Simulation summary

revPBE predicts that TlBiI₄ (Cmmm) has a theoretical lowest direct band-gap energy E_dir of 0.991 eV.

LDA predicts that silver fluoroborate (Cmcm) has a ΔHf of -2.42 eV per atom.

PBEsol predicts that YAl₄N₅ (I4/m) has an elastic stiffness coefficient c13 of 129.5 GPa, an elastic stiffness coefficient c33 of 324.9 GPa, an elastic stiffness coefficient c44 of 147.4 GPa, a polycrystalline Poisson's ratio ν (Hill average) of 0.228, a longitudinal sound speed in the polycrystalline material of 9.559 km/s and a polycrystalline shear wave velocity of 5.673 km/s.

GFN1-xTB (tight binding) predicts that W3MoSe7Te (P3m1) has a lowest optical-branch frequency at the BZ center (negative for an imaginary mode) of 15.76 cm^-1.

PBEsol predicts that YSc₄GaN₆ (P4mm) has a ΔHf of -1.66 eV per atom.

r2SCAN predicts that In₂AlGaSb₃As (Cm) has a lowest optical-branch frequency at the BZ center (negative for an imaginary mode) of 41.27 cm^-1.

LDA predicts that α-niobium subcarbide (Pnma) has an electronic DOS in a window of about ±0.4 eV centered on the Fermi energy of 0.458 states/eV per atom.

In the lab, CdTe (F-43m) shows a hole mass of 0.72 m_e. LDA gives zinc blende cadmium(II) telluride a hole effective mass mh* harmonically averaged over directions of 0.137 m0.

PBE gives Fe5Co4Ni (P4/mmm) a volume of 11.5 Å³/atom.

PBEsol gives CdZnSSe (P3m1) (-1.6% uniaxial deformation along [0001]) (remark: without LO-TO splitting) a maximum zone-center phonon frequency (no LO-TO splitting) of 284 cm^-1.

When CePtSi2 (Cmcm) is measured, the ordered moment is 0.45 μB (for Ce, averaged over a spin-density wave, at 0.3 K, by neutron diffraction, on a polycrystal). PBE predicts that CePtSi₂ (Cmcm) ((100) biaxial strain, ε = -1%) has a DOS spin polarization near EF of 48.49 %, a max. atomic spin moment ms of 0.292 μ_B, an energy relative to the unstrained structure of 2.621 meV atom⁻¹ and an average in-plane stress (tensile positive) of -2.308 GPa.

PBE gives Cs₂NaAuCl₆ (I4/mmm) (remark: doubtful) a hole effective mass mh* harmonically averaged over directions of 2.352 m0.

LDA (VWN) predicts that Ta₄Nb₂N₃ (C2/m) has an electronic DOS in a window of about ±0.2 eV centered on the Fermi energy of 0.367 states/eV per atom.

PET-OMat-S (machine-learned potential) gives NbTi₃Si₂Ge₂ (Pmmm) a volume of 15.8 Å³/atom.

PBE+D3(BJ) gives SnGe₅N₈ (R-3m) ((11-20) biaxial strain, ε = -2.4%) a hole effective mass mh* harmonically averaged over directions of 0.974 m0.

In the lab, MgO (phase not stated) shows a static permittivity of 9.65 (298 K, 10 kHz to 1 MHz). LDA predicts that SOD-magnesia has a low-frequency dielectric constant of 4.5.